With PBEsol, we obtain for CuInTe2 (#156) an average volume per atom of 29.6 Å³ per atom. Experiment gives CuInTe2 (I-42d) a volume of 29.33 Å³/atom (diffraction).

With PET-OMat-S+D3(BJ) (machine-learned potential), we obtain for InAl2N3 (Cm) (-1.6% biaxial strain in the (100) plane) an average volume per atom of 11.8 Å³ per atom.

Calculations on zinc-blende GaN (F-43m) (at 8 GPa) with r2SCAN yield an average volume per atom of 11.3 Å³ per atom. In the lab, GaN (P63mc) at ambient pressure shows a volume of 11.52 Å³/atom (diffraction).

Calculations on InAl3N4 (P3m1) with revPBE+D3(BJ) yield an average volume per atom of 11.6 Å³ per atom.

With PBE, we obtain for HgZnO2 (Cmmm) an average volume per atom of 15.9 Å³ per atom.

With r2SCAN, we obtain for InGa2SbBi2 (#156) (biaxial ε_∥ = +0.75%, (0001) plane) an average volume per atom of 33.5 Å³ per atom.

With PBE, we obtain for FeNiN (#123) (biaxial ε_∥ = +0.5%, (001) plane) an average volume per atom of 9.8 Å³ per atom.

Calculations on Y2GeSiO7 (#8) with r2SCAN yield an average volume per atom of 13.6 Å³ per atom.

With PET-OMAD-S+D3(BJ) (machine-learned potential), we obtain for ordered Cd0.5Zn0.5Te (#156) an average volume per atom of 29.9 Å³ per atom.

With LDA, we obtain for LaAgO2 (#194) an average volume per atom of 18.7 Å³ per atom.

With PBEsol, we obtain for MgHg2CoO4 (#8) an average volume per atom of 13.9 Å³ per atom.

With PET-OMat-S (machine-learned potential), we obtain for Ba3Pb3Nb4S16 (C2/m) an average volume per atom of 30.0 Å³ per atom.

With PBE, we obtain for 21R-SiC (biaxial ε_∥ = +3.6%, (0001) plane) an average volume per atom of 11.2 Å³ per atom. Experiment gives unstrained SiC (P3m1) a volume of 10.34 Å³/atom (diffraction).

Calculations on ordered W0.5Mo0.5O3 (#85) with PET-MAD-S 1.6 (machine-learned potential) yield an average volume per atom of 13.7 Å³ per atom.

With PET-OMat-S (machine-learned potential), we obtain for rock-salt TaC (Fm-3m) (-3% biaxial strain in the (001) plane) an average volume per atom of 10.7 Å³ per atom. When unstrained TaC (Fm-3m) is measured, the volume is 11.04 Å³/atom (diffraction).

Calculations on InSbSeTe2 (#44) with PBEsol yield an average volume per atom of 28.4 Å³ per atom.

Calculations on Zr2PbSiO8 (#82) with MACE-MPA-0+D3(BJ) (machine-learned potential) yield an average volume per atom of 11.3 Å³ per atom.

With PBEsol, we obtain for SrZrI2 (#164) an average volume per atom of 28.5 Å³ per atom.

With PBEsol, we obtain for GeTe (#194) an average volume per atom of 27.4 Å³ per atom. Experimentally, GeTe (Fm-3m) has a volume of 26.81 Å³/atom (diffraction).

Calculations on CoMnFeO4 (#15) with PBE+U yield an average volume per atom of 11.1 Å³ per atom.

Calculations on GeSi2C3 (P3m1) with PBE yield an average volume per atom of 11.4 Å³ per atom.

With SevenNet-0 (machine-learned potential), we obtain for TiNbCu4 (#216) (biaxial ε_∥ = +2%, (001) plane) an average volume per atom of 13.6 Å³ per atom.

Calculations on SnGeSi2O8 (#35) with rigid-ion Morse (force field) yield an average volume per atom of 9.5 Å³ per atom.

Calculations on HfWTi2O8 (#65) (uniaxially strained by -2% along [100]) with PBEsol (remark: doubtful) yield an average volume per atom of 10.9 Å³ per atom.